First-principles data

Crystal, Symmetry, Case, Method, Volume [Å³ per atom], lab value
BaBi2Al2O7, "R32, No. 155", -1.5% biaxial strain in the (0001) plane, AM05, 17.7, -
Fe7Pd, "R-3m, No. 166", -, HISS, 13.1, -
Mg3Te2S, "Cc, No. 9", at 1 GPa, r2SCAN meta-GGA, 28.9, -
In2Ga3NAs4, "R3m, No. 160", +3% biaxial strain in the (0001) plane, DFT (PBEsol), 23.1, -
Er2PdAg, "P4/mmm, No. 123", -, DFT (PBEsol), 21.6, -
CsNaMg2As2, "P4mm, No. 99", -, DFT-LDA, 27.2, -
chalcopyrite ZnSiP2, I-42d, at 2.5 GPa, r2SCAN meta-GGA, 18.4, -
RbPTe3, "Immm, No. 71", -, DFT (PBEsol), 32.2, -
chalcopyrite In0.5Ga0.5P, -, -, DFT (PBEsol), 22.6, -
CrAu2Pd, "P4/mmm, No. 123", -, r2SCAN+rVV10, 15.9, -
β′-TiNi2Al, -, -, rVV10, 12.9, -
chalcopyrite AgGaS2, -, +2.4% uniaxial strain along [110], r2SCAN meta-GGA, 21.6, unstrained AgGaS2 (I-42d): volume 21.15 Å³/atom (diffraction)